ordered W0.5Mo0.5S0.25Te1.75 [P3m1] was studied in r2SCAN+rVV10, where its V/N equals 24.7 Å^3/atom.
AlBiGaN [Pmn21] (biaxially strained by +2.4% in the (010) plane) was studied in r2SCAN+D3(BJ), where its V/N equals 20.4 Å^3/atom.
Al6LaLuMn2 [Fm-3m] was studied in DFT-PBEsol, where its V/N equals 18.7 Å^3/atom.
Within DFT-r2SCAN, CuIn5 [P4/mmm] is found to have a V/N of 23.2 Å^3/atom.
Tl2SCl4Br2 [I4/mmm] was studied in DFT-PBEsol, where its V/N equals 26.0 Å^3/atom.
Within rVV10, C14H12Cl6Si2 [P-1] (biaxially strained by +0.5% in the (001) plane) is found to have a V/N of 13.1 Å^3/atom. When unstrained C14H12Cl6Si2 (P-1) is measured, the volume is 13.78 Å³/atom (293 K, diffraction).
Li5NiTi2 [I4/mmm] was studied in DFT-HSE06, where its V/N equals 15.3 Å^3/atom.
CsLaO6Sn2 [P4/mmm] (uniaxial [001] strain of -0.5%) was studied in DFT-PBEsol, where its V/N equals 13.8 Å^3/atom.
NbNi2 [P63/mmc] (-1% biaxial strain in the (0001) plane) was studied in DFT-r2SCAN, where its V/N equals 12.5 Å^3/atom.
Ca2OS [Pmmn] was studied in DFT-r2SCAN, where its V/N equals 19.3 Å^3/atom.
Within DFT-r2SCAN, WHf3S4Se4 [R3m] is found to have a V/N of 23.1 Å^3/atom.
Within PET-OMat-S (machine-learned potential), Co2In [P63/mmc] is found to have a V/N of 14.1 Å^3/atom.
Within DFT-r2SCAN, HgSSnTe [I-4m2] is found to have a V/N of 26.5 Å^3/atom.
Zn2CuGaSe4 [Pmm2] was studied in DFT-PBEsol, where its V/N equals 22.2 Å^3/atom.
HfO4Pt [I41md] was studied in DFT-HSE06, where its V/N equals 11.6 Å^3/atom.
Within MACE-MPA-0 (machine-learned potential), Mn2Co3Pt4Ni3 [P2/m] (+4.5% biaxial strain in the (001) plane) is found to have a V/N of 13.4 Å^3/atom.